[r2SCAN+rVV10] Ba2YCu3O7 [Pmmm]: formation energy = -2.12 eV/atom; vs measured: formation enthalpy = -2660 kJ/mol (solution calorimetry)
[LAK] D019 YAl3: formation energy = -0.45 eV/atom; vs measured: formation enthalpy = -186 kJ/mol (give or take 0.019, at 298 K, by high-temperature Calvet calorimetry)
[DFT (PBEsol)] LiSrBO3 [P2_1/c, no. 14]: formation energy = -2.70 eV/atom
[HSE06 hybrid DFT] zircon-type ScPO4 [I41/amd]: formation energy = -3.06 eV/atom
[r2SCAN meta-GGA] spinel Sn3N4: cohesive energy = 4.02 eV per atom
[vdW-DF3-opt2] Ti3O5(OH)2 [C2/m, no. 12]: volume = 11.6 Å³/atom; vs measured: volume = 11.31 Å³/atom (300 K, diffraction)
[SCAN] Mn2ZnAs2 [P-3m1, no. 164] (remark: in its own antiferromagnetic order): net magnetic moment = 0.00 μB/atom
[DFT (PBE)] pyrite-type NiS2: lattice constant a = 5.638 Å; vs measured: a = 5.68 Å (cubic)